| Compound | Symmetry | System | Method | Remark | net spin moment [μ_B/atom] | measured |
|---|---|---|---|---|---|---|
| ZrMnNi2 | Pm | on the lattice of ZrTiNi2 | GGA-PBEsol | - | 0.94 | - |
| monoclinic Na4RuIrO6 | C2 | P = 2 GPa | GGA-PBEsol | - | 0.25 | - |
| hexagonal WVSe4 | P-6m2 | - | HSE | - | 0.17 | - |
| fcc Fe | - | - | r²SCAN | not the ground state | 2.83 | Fe (fcc, Fm-3m): saturation moment per atom = 2.5 μB (film, metastable fcc, epitaxial, high-spin, lattice constant 3.65 A) |
| hexagonal CaFe2Ga6Al3 | P6/mmm | - | GGA-PBE | - | 0.00 | - |
| hexagonal EuYN2 | P-6m2 | P = 5 GPa | GGA-PBEsol | - | 1.50 | - |
| NiFe | R-3m | - | GGA-PBE | - | 1.61 | Fe0.5Ni0.5 (alloy, Fm-3m): saturation moment per atom = 1.69 μB (experimental value quoted from Swartzendruber et al.) |
| CsLiCrO3 | Cmcm | - | PBE+U | - | 0.00 | - |